Calculated properties

| Compound | Space group | expt. | Theory | Optical dielectric constant calculated with r2SCAN |
|---|---|---|---|---|
| GaCa₃N₃ | P6₃/m | - | DFT-r2SCAN | 5.83 |
| Cs₂GeSe₃ | C2/m | - | DFT-r2SCAN | 3.97 |
| bismuth scandium oxide | R3c | - | DFT-r2SCAN | 5.43 |
| Ti₃SiO₈ | P-43m | - | DFT-r2SCAN | 6.81 |
| pyrochlore lutetium dititanate | - | - | DFT-r2SCAN | 5.47 |
| MoYB₄ | Pbam | - | DFT-r2SCAN | 30.06 |
| AlZnAsS | R3m | - | DFT-r2SCAN | 6.75 |
| SnGaAgS₄ | I-4 | - | DFT-r2SCAN | 5.99 |
| In₃CdAsTe₄ | P1 | - | DFT-r2SCAN | 9.26 |
| Hg₂MgSe₂S | Cmc2₁ | - | DFT-r2SCAN | 7.25 |
| Cu₂CaO₄ | I4₁/a | - | DFT-r2SCAN | 8.08 |
| Sc₂BaSe₄ | Fd-3m | - | DFT-r2SCAN | 6.10 |
| α-gallium orthophosphate | P3₁21 | electronic permittivity 2.57 (optical) | DFT-r2SCAN | 2.60 |
| Lu2(CN2)3 | R32 | - | DFT-r2SCAN | 3.68 |
| AlCuTeSe | Cc | - | DFT-r2SCAN | 7.88 |
| orthorhombic samarium orthoaluminate | - | - | DFT-r2SCAN | 4.09 |